{"formula": "Ti2MnFe", "sg": "P4/mmm", "case": "+0.75% biaxial strain in the (001) plane", "xc": "DFT-LDA", "average DOS within approximately ±0.2 eV of the Fermi level [states/eV per atom]": 0.699, "average Fermi velocity [10⁵ m/s]": 3.571, "spin polarization near EF [%]": -31.17, "maximum spin magnetic moment on a single atom [Bohr magnetons]": 0.597}
{"formula": "Ga2AlBAs4", "sg": "Pm", "case": "-1.5% uniaxial strain along [100]", "xc": "MACE-MPA-0 (machine-learned potential)", "atomic volume [Å³ per atom]": 21.0}
{"formula": "CoGa3", "sg": "P42/mnm, #136", "case": "-1.5% uniaxial strain parallel to [001]", "observed": "unstrained CoGa3 (P42/mnm): volume = 15.64 Å³/atom (diffraction)", "xc": "DFT (PBEsol)", "atomic volume [Å³ per atom]": 15.0}
{"formula": "Br5IPbRb2Sn", "sg": "Pmmm, #47", "xc": "MACE-MPA-0 (machine-learned potential)", "frequency of the lowest Γ-point optical mode (negative values denote imaginary frequencies) [cm-1]": -70.38}
{"formula": "Ag2BiSbS4", "sg": "C2/m", "xc": "DFT (PBE)", "calculated Eg (direct) [eV]": 0.514}
{"formula": "rock salt AgCl", "sg": "Fm-3m, #225", "case": "ε_biax = -1% in the (111) plane", "observed": "unstrained AgCl (Fm-3m): volume = 21.33 Å³/atom (diffraction)", "xc": "DFT (PBE)", "atomic volume [Å³ per atom]": 21.9}
{"formula": "Sr2SnTiO6", "sg": "P4/mmm", "xc": "DFT (PBEsol)", "density ρ [g/cm^3]": 5.763, "mean NN distance [angstrom]": 2.120, "a-axis lattice constant [angstrom]": 3.987, "lattice constant c [angstrom]": 7.935, "average nearest-neighbor distance at the 12-coordinate Sr site [angstrom]": 2.815}
{"formula": "HfNb3O8", "sg": "Immm, #71", "case": "at a pressure of 3 GPa", "xc": "SCAN", "atomic volume [Å³ per atom]": 11.8}
{"formula": "NiSi4Ti3", "sg": "Pm, #6", "xc": "DFT (PBEsol)", "distance from titanium to the closest atom in its first coordination shell [angstrom]": 2.485, "maximum first-shell bond length around titanium [angstrom]": 2.857}
{"formula": "AsGa6P5", "sg": "R3, #146", "xc": "vdW-DF-cx", "atomic volume [Å³ per atom]": 21.3}
{"formula": "Mg8S4Se3Te", "sg": "P3m1", "case": "+2.25% biaxial strain in the (0001) plane, other dimensions held", "xc": "PET-OMat-S+D3(BJ) (machine-learned potential)", "strain energy [meV/atom]": 8.856, "average in-plane stress (tensile positive) [GPa]": 2.421}
{"formula": "AlInO3", "sg": "R32, #155", "case": "ε_biax = +1.6% in the (11-20) plane", "xc": "HSE06@PBE", "calculated Eg (direct) [eV]": 4.316}
{"formula": "CoSiV", "sg": "Pnma, #62", "xc": "PW91", "remark": "doubtful: the average over energy may be far from the value at the Fermi level itself, and can even change the other way", "average DOS within approximately ±0.4 eV of the Fermi level [states/eV per atom]": 0.751}
{"formula": "AsGaInP", "sg": "Pmm2, #25", "xc": "DFT (PBEsol)", "atomic volume [Å³ per atom]": 24.0}
{"formula": "ClI2K3", "sg": "P-3m1, #164", "case": "ε_biax = -1.2% in the (11-20) plane", "xc": "LAK", "calculated Eg [eV]": 4.31}
{"formula": "Ag3BSe3", "sg": "R-3c, #167", "xc": "HSEsol", "calculated Eg [eV]": 0.83}